Simulation summary

Compound, Space group, Case, Functional, Remark, Result, lab value
InBiS2, #156, -, PBE, -, theoretical lowest direct band-gap energy E_dir 1.521 eV, -
WVS4, #164, +1% biaxial strain in the (0001) plane, PBE+D3(BJ), -, out-of-plane strain normal to (0001) -0.368 %, -
CaMg4Mn, #187, -, MACE-MPA-0 (machine-learned potential), -, lowest zone-centre optic mode frequency (negative when imaginary) 32.32 cm⁻¹, -
Ba2ZrTiO6, #225, -, LAK, doubtful, hole effective mass (harmonic mean over directions) 1.282 m0, -
HfZrTiN3, #44, -, PET-MAD-S 1.6 (machine-learned potential), -, V/N 11.2 Å3/atom, -
Cr23C6-type Ni21Al2B6, -, -, PBE, -, maximum atom-resolved spin moment 0.000 μB, -
Nb2NiS5, -, nanosheet, PBE, -, mean distance to the closest neighbouring atom 2.347 Å; height difference Δz between the highest and lowest atoms 4.051 Å; lattice constant a 3.403 Å; cell length b 15.22 Å; mean Nb-site bond distance (CN = 8) 2.561 Å, -
MnPd, #166, -, SevenNet-l3i5 (machine-learned potential), not the ground state, V/N 13.2 Å3/atom, MnPd (P4/mmm): volume = 14.84 Å³/atom (diffraction)
Al2PAs, R3m, -, PBE+D3, -, electron band mass 0.32 m0, -
Co3NiFe4, Im-3m, -, EAM (force field), -, compression modulus 172 GPa, -
ZrTiS4, #11, -, HSE06, -, theoretical E_gap 1.33 eV, -
InGaSe3, R32, -, PBE, -, ΔH_f -0.43 eV/atom, -
ZrSe2, P42/nmc, -, PET-OMAD-S (machine-learned potential), -, V/N 23.3 Å3/atom, -
InAlP2, #115, -3% uniaxial strain along [001], GFN1-xTB (tight binding), without LO-TO splitting, highest-frequency Γ mode without LO–TO splitting 373 cm⁻¹, -
NaBiS2, #166, +0.8% biaxial strain in the (0001) plane, PBEsol, without LO-TO splitting, highest-frequency Γ mode without LO–TO splitting 249 cm⁻¹, -
Ti2PtNiSi4, #6, -, WC, doubtful: it includes the strain energy of another functional's geometry, ΔH_f -0.55 eV/atom, -
Ni6AuCu2Sn3, #71, -, PBEsol, -, lattice constant a 4.021 Å; cell length b 6.576 Å; lattice constant c 12.08 Å; volumetric mass density 10.73 g/cm3; mean distance to the closest neighbouring atom 2.546 Å; smallest first-neighbour distance of copper 2.553 Å, -
In4P3As, #166, "-2.4% biaxial strain in the (10-10) plane, other dimensions held", PBE, -, D(E) averaged from about 0.2 eV below to about 0.2 eV above E_F 0.501 states/eV per atom; energy difference ΔE with respect to the unstrained lattice 13.34 meV atom⁻¹; ⟨σ_∥⟩ (tension positive) -4.387 GPa, -
Zn3V2O8, Cmce, +2.4% biaxial strain in the (100) plane, r²SCAN, doubtful, electron band mass 3.58 m0, -
LaCrO3, #221, on the lattice of LaVO3, optB86b-vdW, -, maximum atom-resolved spin moment 2.628 μB, "unstrained LaCrO3 (Pnma): ordered moment = 2.49 μB (powder, for Cr, neutron diffraction)"
ScZnInO4, R3m, "+2.25% biaxial strain in the (11-20) plane, other dimensions held", MACE-MPA-0 (machine-learned potential), -, energy difference ΔE with respect to the unstrained lattice 11.72 meV atom⁻¹; ⟨σ_∥⟩ (tension positive) 6.099 GPa, -
La2FeVO6, #123, -, PBEsol, -, ΔH_f -2.77 eV/atom, -
RuAu4, #166, +0.75% biaxial strain in the (0001) plane, PBE, -, D(E) averaged from about 0.2 eV below to about 0.2 eV above E_F 0.668 states/eV per atom; near-E_F spin polarization 1.10 %; maximum atom-resolved spin moment 0.940 μB; ⟨σ_∥⟩ (tension positive) 1.546 GPa, -
NbFeCo3Cu3, #115, -, SevenNet-l3i5 (machine-learned potential), -, V/N 12.1 Å3/atom, -